crystal  symmetry  case  theory  remark  result  experiment
Ru7Rh  Fmm2  -  BLYP  -  calculated band-gap energy 0.00 eV  -
Cr3Co  Pmmm  -  MEAM (force field)  without LO-TO splitting  maximum zone-center phonon frequency (no LO-TO splitting) 245 1/cm  -
trigonal Rb2S4ScY  #164  -  SCAN+rVV10  -  calculated band-gap energy 2.37 eV  -
cubic Br6Cs2LuNa  #225  at the lattice parameters of Cs2NaLuCl6  hybrid DFT (HSE06)  -  nearest-neighbor distance averaged over all atoms 2.903 Å; average distance from the Br site to its 2 nearest neighbors 2.692 Å  -
hexagonal As2CdRb2Zn  #187  -  PBEsol0  -  calculated Eg^dir 1.088 eV  -
TiNbAl2  P4/mmm  -  RPA@r2SCAN  -  enthalpy of formation -0.39 eV/atom  -
rhombohedral As4Ga4InSb  #160  -  PET-OMAD-S (machine-learned potential)  -  B0 56 GPa  -
hexagonal CsIrSe2  #194  at the lattice parameters of CsIrS2  SOGGA11  -  lowest zone-center optical phonon frequency (negative if imaginary) 39.86 1/cm  -
tetragonal AgCd2GaTe4  #121  +1% biaxial strain in (001), no Poisson relaxation  PET-OMAD-S (machine-learned potential)  -  lowest zone-center optical phonon frequency (negative if imaginary) 40.42 1/cm  -
HgCd3STe3  P3m1  -  MACE-MPA-0 (machine-learned potential)  -  shear modulus (VRH average) 12.33 GPa; VRH Young's modulus 33.15 GPa; elastic stiffness c11 53.69 GPa; elastic stiffness c12 29.79 GPa; elastic stiffness c13 23.12 GPa; elastic stiffness c33 60.19 GPa  -
rhombohedral vanadium(III) oxide  -  -1% equibiaxial strain in (11-20)  DFT (r2SCAN)  doubtful  elastic strain energy 0.828 meV atom⁻¹; average of the two in-plane principal stresses (tension taken as positive) -1.669 GPa  -
rhombohedral TlAsF6 (thallium hexafluoroarsenate)  #148  -1.5% equibiaxial strain in (11-20)  DFT (PBEsol)  -  elastic strain energy 0.761 meV atom⁻¹; average of the two in-plane principal stresses (tension taken as positive) -0.551 GPa  -
monoclinic Mg2C3 (magnesium sesquicarbide)  #12  -  DFT (r2SCAN)  -  enthalpy of formation 0.05 eV/atom  Mg2C3 (Pnnm): formation enthalpy 80 kJ/mol, or 0.166 eV/atom (298 K)
monoclinic MoNb3W4  #8  -0.75% equibiaxial strain in (001)  rev-vdW-DF2  -  D(E) averaged from about 0.2 eV below to about 0.2 eV above EF 0.478 states/eV per atom  -
trigonal C4Ge2HfTi  #156  at the lattice parameters of HfTiSi2C4  DD-PBE0  -  calculated Eg^dir 1.685 eV  -
trigonal selenium  -  +0.8% equibiaxial strain in (11-20)  PBEsol+D3  doubtful: it relaxed to a cell whose proportions differ from the given one's by over 8%  volume 23.2 A^3/atom  unstrained Se (P3121): volume 27.26 Å³/atom (diffraction)